Computed values

- rhombohedral gallium aluminum oxide GaAl3O6 (R3, No. 146), neutral interstitial oxygen (O_i), 40-atom cell: DFT-PBEsol largest shift of a host atom 0.773 Å
- monoclinic gallium aluminum nitride GaAl3N4 (Cm, No. 8), (010) surface, 6.3 Å film: HSE06@PBE theoretical band gap 3.73 eV; vs experiment: Al0.75Ga0.25N (alloy, wurtzite, P63mc): band gap = 5.25 eV (film, 300 K, deep-UV photoluminescence)